Calculated properties

- Sc3Mg2Pd3 [P63/mcm]: r2SCAN meta-GGA phonon-limited resistivity at room temperature along the most conductive direction (r2SCAN, with any spin-orbit correction) 60.84 μΩ cm
- ThMg (103) [P4/nmm]: r2SCAN meta-GGA surface formation energy 1.01 J m⁻²
- Pt2In3 [P-3m1]: r2SCAN+rVV10 magnetic moment 0.00 μ_B/atom
- barium indium niobate [Fm-3m], carriers: holes: HSE06 with spin-orbit coupling where it matters, at 300 K HSE06 density-of-states hole mass mdh 5.81 mₑ
- In2Ta3S6 [R32]: r2SCAN, from the optical spectrum intraband plasma energy ħω_p 2.15 eV
- B33 HfNi [Cmcm]: r2SCAN meta-GGA formation energy -0.50 eV/atom; vs observed: formation enthalpy = -96.7 kJ/mol (by direct synthesis calorimetry)
- Ca2La2MgTi3O12 [P1]: HSE06 hybrid DFT high-frequency dielectric constant ε∞ 4.62, frequency of the lowest-lying optic mode at the zone centre 82 cm-1, highest zone-centre vibrational frequency including the LO shift 793 cm-1
- C11b TaNi2 (103), NSP calculation: r2SCAN meta-GGA electron work function 4.66 eV